Benchmark for CeMgZn2 (Fm-3m)

### Band gap
| source | value | notes |
|---|---|---|
| lab | 0 eV | a metal, no gap |
| DFT (r2SCAN) | 0.00 eV | calculated |

### Volume
| source | value | notes |
|---|---|---|
| lab | 21.77 Å³/atom | 295 K, diffraction |
| DFT (r2SCAN) | 21.09 Å³/atom | calculated |